K3NbO4 [I-42m] / HSE06 / theoretical minimum direct band gap: 5.121 eV / Hill shear modulus: 11.71 GPa / Hill-averaged Young's modulus: 31.51 GPa / C11: 46.54 GPa / C12: 25.93 GPa / C13: 29.42 GPa
C2Cl16Si6 [P-1], at 4.5 GPa / revPBE0 / theoretical bandgap: 6.56 eV
CaAlCl5 [C2/c], on the lattice of CaTiCl5 / PBEsol / theoretical bandgap: 3.55 eV
HgMg4S3Se2 [Imm2] / PET-MAD-S 1.6 (machine-learned potential) / volume per atom: 24.8 Å³/atom
Au2In2Sb [P-3m1], +2% biaxial strain in the (0001) plane / r²SCAN+D3(BJ) / DOS near EF (about ±0.2 eV): 0.394 states/eV per atom
tetragonal strontium lanthanum ruthenium germanide (SrLaRu2Ge2) [P4mm] / PBEsol+DMFT / max. long-lived d moment (PM state): 0.095 μ_B / maximum instantaneous local moment of a d shell: 1.459 μ_B / m*/m_band: 1.058
cubic calcium scandium oxide (Ca6Sc2O) [Fm-3m] / SevenNet-l3i5 (machine-learned potential) / volume per atom: 30.0 Å³/atom
FePTe [P21/c] / r2SCAN / mean bond length between the Te site and its 4 nearest neighbours: 2.577 Å
nitronium nitrate (N2O5), at 2 GPa / LMBJ (remark: doubtful) / orientationally averaged effective hole mass (harmonic average): 5.545 m0
ilmenite LiNbO3, +2.25% uniaxial deformation along [1-100] / QSGW / theoretical minimum direct band gap: 6.901 eV [experimental value: unstrained LiNbO3 (R3c): smallest direct gap 3.9 eV (single crystal, 298 K, direct transition)]
cubic perovskite SrFeO3 [Pm-3m], +1% equibiaxial strain in (111) / CHGNet 0.3.0 (machine-learned potential) / volume per atom: 12.1 Å³/atom
L12 FePt3, (001) plane strained biaxially by +1.6%, remaining dimensions unchanged / PBEsol+DMFT (remark: not the ground state) / max. long-lived d moment (PM state): 2.924 μ_B / maximum instantaneous local moment of a d shell: 3.060 μ_B
trigonal magnesium mercury sulfide (MgHgS2) [P3m1], at 2 GPa / LDA / electron band mass: 0.10 m0
monoclinic lanthanum iron aluminum oxide (La2FeAlO6) [C2/m] / MACE-MPA-0 (machine-learned potential) / Hill shear modulus: 68.78 GPa / Hill-averaged Young's modulus: 180.7 GPa / Poisson's ratio from the Hill-averaged bulk and shear moduli: 0.314 / polycrystalline longitudinal sound velocity: 6.296 km/s / polycrystalline shear wave velocity: 3.281 km/s / ΘD (elastic): 479.2 K
cubic intermetallic VMnFeMg [F-43m] / r²SCAN+rVV10 (remark: doubtful) / net spin moment: 0.98 μB per atom
cubic lead oxide (PbO2) [Fm-3m], at 4.5 GPa / rSCAN / volume per atom: 12.2 Å³/atom [experimental value: PbO2 (P42/mnm) at ambient pressure: volume 13.88 Å³/atom (diffraction)]
triclinic C30H32N2O2 [P-1], at 3 GPa / HSE06+D3(BJ) (remark: doubtful: the cell isn't fully relaxed) / theoretical bandgap: 1.35 eV
tetragonal intermetallic ErZrBi [P4/nmm] / HSE06 (remark: doubtful) / DOS near EF (about ±0.2 eV): 1.237 states/eV per atom
sphalerite ZnTe, shear strain of +1.2% between the [110] and [001] directions / MS-B86bl / electron band mass: 0.09 m0 [experimental value: unstrained ZnTe (F-43m): electron mass 0.13 m_e]
Ca3TeO6 [R-3] / PBEsol / B0: 112 GPa
CaAgSn2 [P4/nmm], on the lattice of CaAgBi2 / vdW-DF-cx / DOS near EF (about ±0.2 eV): 0.521 states/eV per atom
tetragonal intermetallic Ti2Rh [I4/mmm], +3% uniaxial deformation along [001] / vdW-DF-cx / DOS near EF (about ±0.2 eV): 0.474 states/eV per atom / average vF: 4.143 10⁵ m/s
hexagonal intermetallic CaAgBi [P63mc], at 6 GPa / HSE06 / theoretical minimum direct band gap: 0.401 eV
ramsdellite-type TiO2, +3% uniaxial deformation along [010] / PET-OMAD-S (machine-learned potential) / ΔE vs. the undeformed cell: 9.635 meV atom⁻¹ / uniaxial normal stress (compression negative): 8.977 GPa